DFT results

SnPbZrTiO6 (Imm2) (+1.2% biaxial strain in the (001) plane) was studied in r2SCAN meta-GGA, where its cell parameter a equals 5.686 Å, its b-axis length equals 5.746 Å, its c-axis lattice parameter equals 8.375 Å, its density equals 6.809 g cm⁻³, its average distance from each atom to its closest neighbor equals 2.036 Å and its shortest O nearest-neighbour distance equals 1.793 Å.

orthorhombic Al8CuMo2Ru (Pmm2) (+2% (001) biaxial strain) was studied in PET-OMAD-S (machine-learned potential), where its V/N equals 18 Å³ per atom.

tetragonal HfO2PbS (P4/mmm) was studied in GGA-PBE, where its V/N equals 18 Å³ per atom.

tetragonal CoCu2S4Si (I-42m) was studied in GGA-PBE (remark: not the ground state), where its density of states N(E) averaged over approximately EF ± 0.2 eV equals 0.302 states/eV per atom, its spin polarization around the Fermi energy equals -66.54 % and its maximum spin magnetic moment on a single atom equals 2.122 μ_B.

Al2AsSb (Pmm2) was studied in HSEsol, where its computed minimum vertical band gap equals 1.516 eV.

2H-NbS2 (P63/mmc) (at 4 GPa) was studied in GFN1-xTB (tight binding), where its computed band gap Eg equals 0.0 eV. In experiments on NbS2 (2H, P63/mmc) at ambient pressure, the band gap is 0 eV (a metal, no gap).

Within DFT-LDA, C14 YOs2 (P63/mmc) (-1.5% biaxial strain in the (0001) plane) (remark: doubtful) is found to have a strain energy of 8.862 meV per atom.

Within DFT-LDA, rhombohedral ordered Ga0.8Al0.2P (R3m) (-1.5% (0001) biaxial strain) is found to have a cell parameter a of 3.765 Å, a c-axis lattice parameter of 47.16 Å, a density of 3.965 g cm⁻³, an average distance from each atom to its closest neighbor of 2.319 Å, a shortest Ga nearest-neighbour distance of 2.316 Å and a maximum distance from Ga to its first-shell neighbors of 2.337 Å.

Within r²SCAN+rVV10, tetragonal Co2RuTa (P4/mmm) is found to have a lowest optical phonon frequency at Γ (imaginary shown as negative) of 146.6 cm^-1.

CsCl-type LaMg was studied in PET-MAD-S 1.6 (machine-learned potential), where its V/N equals 32 Å³ per atom. Experiment gives it a volume of 31.17 Å³/atom (diffraction).

Within GGA-PBE, orthorhombic GeHfO4 (Pmn2_1) is found to have a computed minimum vertical band gap of 1.855 eV.

trigonal ordered Ga0.75Al0.25As (P3m1) (under an applied pressure of 2 GPa) was studied in DFT-LDA, where its computed minimum vertical band gap equals 0.760 eV. In experiments on Ga0.75Al0.25As (alloy, F-43m), the band gap is 1.81 eV (film, 300 K, direct, reflectivity).

rhombohedral As2BaNi2O8 (R-3) (in the unit cell of BaNi2P2O8) was studied in GGA-PBEsol, where its computed band gap Eg equals 1.6 eV.

trigonal Cu7MgS6Se2 (P3m1) was studied in GGA-PBEsol, where its V/N equals 18 Å³ per atom.

monoclinic I3In4Sb3 (P2/m) was studied in WC, where its density of states at the Fermi energy equals 0.360 states/eV per atom.

KLiSe (P4/nmm) (+0.8% uniaxial strain along [100]) was studied in r²SCAN+D3(BJ), where its computed band gap Eg equals 3.3 eV.

Within PW91, rhombohedral AlInO3 (R3c) (+2% (0001) biaxial strain) is found to have a me* of 0.27 m₀.

Within HSE06 hybrid DFT, SrAl2TiO6 (Imm2) (-3% biaxial strain in the (010) plane) is found to have a computed minimum vertical band gap of 3.795 eV.

trigonal BaHf3O9Sr2 (P-3m1) was studied in r2SCAN meta-GGA, where its computed minimum vertical band gap equals 4.428 eV.

Within CHGNet 0.3.0 (machine-learned potential), monoclinic Hf2O8SiW (P2) is found to have a V/N of 11 Å³ per atom.

Cu5AuSn2 (Amm2) was studied in PW91, where its density of states N(E) averaged over approximately EF ± 0.2 eV equals 0.258 states/eV per atom.

monoclinic Pb6Se7Sn2Te (Pm) was studied in GGA-PBEsol, where its cell parameter a equals 10.58 Å, its b-axis length equals 4.317 Å, its c-axis lattice parameter equals 10.59 Å, its density equals 7.872 g cm⁻³, its average distance from each atom to its closest neighbor equals 3.015 Å and its angle β between the conventional lattice vectors a and c equals 109.4 °.

Within GGA-PBE, a 2D sheet of ordered Hf0.75Ti0.25S2 (isotropic in-plane strain of +1%) is found to have a VBM depth below vacuum of 6.2 eV.

orthorhombic BaO6SnZr2 (Cmcm) was studied in MS2 (remark: doubtful: it includes the strain energy of another functional's geometry), where its formation energy from the elements equals -3.0 eV per atom.

Within PET-OMat-S (machine-learned potential), monoclinic N3Sc2Y (C2/m) is found to have a bulk modulus of 175 GPa.

orthorhombic AuPb2S4Sb (Pmmm) (under an applied pressure of 1.5 GPa) was studied in r2SCAN meta-GGA, where its density of states N(E) averaged over approximately EF ± 0.2 eV equals 0.115 states/eV per atom.

Within r²SCAN+D3(BJ), monoclinic PtS6Se2Sn3 (Cm) (under an applied pressure of 3 GPa) is found to have a computed band gap Eg of 1.0 eV.

Within PBE+D3(BJ), VPt2Se4Te2 (P-3m1) (at 2 GPa) is found to have a cell parameter a of 3.790 Å, a c-axis lattice parameter of 15.17 Å, a density of 8.907 g cm⁻³, an average distance from each atom to its closest neighbor of 2.570 Å, a shortest Se nearest-neighbour distance of 2.557 Å and a maximum distance from Se to its first-shell neighbors of 2.562 Å.

Within PET-OMat-S (machine-learned potential), tetragonal Ge4Ni3Pt (P4/mmm) is found to have a V/N of 14 Å³ per atom.

rhombohedral ordered Sc0.5In0.5N (R-3m) was studied in WC, where its formation energy from the elements equals -1.1 eV per atom.

Within rSCAN, orthorhombic ordered Hf0.5Zr0.5As2 (Pmn2_1) (+3% biaxial strain in (100), no Poisson relaxation) is found to have a density of states N(E) averaged over approximately EF ± 0.4 eV of 0.150 states/eV per atom.

Within DFT-LDA, tetragonal Cu4Ni3 (I4/mmm) is found to have a net spin moment of 0.1 Bohr magnetons per atom.